crystal, space group, case, theory, remark, result, measured
Ni2TeO6, P312, -, r2SCAN+U, -, mass per unit volume 6.13 g/cm^3; E_compound − E_competing phases 72 meV atom⁻¹, -
hexagonal TiCuAl, P6_3/mmc, -, DFT-r2SCAN, -, V/N 14.6 A^3/atom, -
monoclinic AgCrF5, C2/c, transition: Curie, PBE+U linear response, -, linear-response Curie–Weiss temperature ΘCW -146 K; magnon bandwidth from linear-response theory 226 meV; Dsw (linear response) 309 meV Å², -
trigonal MnBe5, P-3m1, -, DFT-r2SCAN, -, bulk modulus B0 118 GPa, -
trigonal La9Co, P-3m1, -, DFT-r2SCAN, -, net magnetic moment μ 0.17 μ_B/atom, -
trigonal MoNiP8, P-31c, -, DFT-r2SCAN, -, V/N 14.8 A^3/atom, volume 14.63 Å³/atom (diffraction)
tetragonal La2Cu2O5, P4_2/m, -, DFT-r2SCAN, -, enthalpy of formation -2.38 eV per atom, -
orthorhombic GeS, Pnma, -, r2SCAN+rVV10, the crystal is unstable, energy release (−ΔE) on reactive uptake of O2 5.79 eV per molecule, -